HSE06 predicts that Na2MoO4 (disodium molybdate) (Fddd) has a theoretical band gap of 5.66 eV. As measured, Na2MoO4 (Fd-3m) has an optical gap of 4.57 eV (absorption edge from [F(R)hv]^2 plot, UV-Vis diffuse reflectance). HSE06 predicts that LaWN3 (R3c) has a theoretical band gap of 1.95 eV. When LaWN3 (R3c) is measured, the band gap is 1.2 eV (powder). HSEsol predicts that BaCsBr3 (P21/m) has a theoretical band gap of 5.35 eV. HSE06 predicts that ReRbCl4 (Cmcm) has a theoretical band gap of 1.64 eV. HSE06 gives LiBO2 (lithium metaborate) (P3121) a theoretical band gap of 10.39 eV. Measurements on LiBO2 (P21/c) find an optical gap of 7.56 eV (vacuum-UV transmission cutoff). HSEsol gives AlInLi2Te4 (I-4) a theoretical band gap of 2.57 eV. an optimally tuned hybrid with spin-orbit coupling gives chalcopyrite CuBS2 a theoretical band gap of 2.92 eV. Measurements on CuBS2 (I-42d) find an optical gap of 3.61 eV (at an unstated temperature, by diffuse reflectance, on a powder). HSE06 gives MgTl2O4 (P4122) a theoretical band gap of 1.17 eV.